Calculated properties

When kyawthuite (BiSbO<sub>4</sub>) in C2/c is calculated with PET-MAD, harmonic, on a structure that the potential relaxed and DFT didn't (remark: without LO-TO splitting), the highest zone-center phonon is 762 cm⁻¹. When BiSbO4 (C2/c) is measured, the highest zone-centre phonon is 783 cm⁻¹ (powder, Raman).
We ran PBE+D3 on rock salt NaBr in Fm-3m and found that its formation energy is -1.63 eV per atom. In experiments on it, the formation enthalpy is -361 kJ/mol (compiled standard enthalpy).
When Zr<sub>2</sub>SnC MAX phase is calculated with r2SCANh, the elastic constant C33 is 243 GPa, the elastic constant C44 is 99.2 GPa and the elastic constant C66 is 85.7 GPa.
When GdRh in Pm-3m is calculated with r2SCAN, the cohesive energy is 5.50 eV per atom.